- YAlSi (Cmcm): r2SCAN meta-GGA density 4.07 g/cm³, energy above competing phases -10 meV/atom, cohesive energy 4.79 eV/atom, states at Fermi level 0.28 per eV per atom
- LiHg3 (P63/mmc): r2SCAN meta-GGA width of the clear window above the lowest plasmon 0.00 eV, width of the hyperbolic range of photon energy 0.00 eV, lightness L* 90
- NaAlF4 (Cmcm): a symmetry test for piezoelectricity largest harvesting figure e31,f²/ε 0.0 GPa, hydrostatic piezoelectric coefficient 0.0 pC/N, largest piezoelectric shear coefficient 0.0 pC/N, largest coupling of a shear thickness vibration 0.0 %
- SrVO3F (Pnma): HSE06 hybrid DFT calculated least direct gap 4.44 eV
- ReAuP4 (C2/m), spin polarization neglected: r2SCAN meta-GGA density 8.18 g/cm³, cohesive energy 4.31 eV/atom, states at Fermi level 0.022 per eV per atom
- ScF3 (P-3c1): r2SCAN meta-GGA volume 9.8 Å³/atom; vs lab value: ScF3 (Pm-3m): volume = 16.15 Å³/atom (300 K, diffraction)
- Sc2(CN2)3 (C2/m): r2SCAN meta-GGA formation energy -0.82 eV/atom
- PbHgF4 (R-3m): r2SCAN meta-GGA density 8.54 g/cm³, energy above competing phases 6 meV/atom, cohesive energy 3.22 eV/atom